First-principles data

Formula  Space group  Case  measured  Theory  Computed E$_{gap}$ [eV]
marcasite-type OsP2  Pnnm  -  band gap 1.2 eV (C18)  GW (G0W0@PBE)  0.68
Bi2S3  -  sheet, two layers, parallel, S over Bi  -  revPBE+D3(BJ)  0.90
trigonal HfZrTi$_{2}$Nb$_{2}$N$_{6}$  P3m1, #156  1 + 1 superlattice  -  r2SCAN+rVV10  0.00
tetragonal Ba$_{2}$TaSnO$_{6}$  P4/mmm, #123  -  -  AM05  0.00
trigonal Ni$_{3}$SeS  P3, #143  3 + 3 superlattice  -  DFT-PBE  0.00
VW  P4/mmm  3 + 3 superlattice  -  DFT-PBE  0.00
Sb$_{2}$Se$_{2}$Te  -  isolated sheet, two layers, turned 180°, Se over Sb  -  hybrid DFT (HSE06)  0.57
WS2  -  sheet  -  RPBE  1.94
rhombohedral ordered KCl$_{0.5}$I$_{0.5}$  R$\bar{3}$m, #166  -  -  GW (G0W0@PBE)  6.33
Be4IBr6Cl  Pm  1 + 1 superlattice  -  HSE06@PBE  5.96
ordered GaTe$_{0.5}$Se$_{0.5}$  -  isolated sheet, two layers, turned 180°, Te over a hollow  -  HSE06@PBE  1.64
gold (Au)  -  -  band gap 0 eV (a metal, no gap)  DFT-PBE  0.00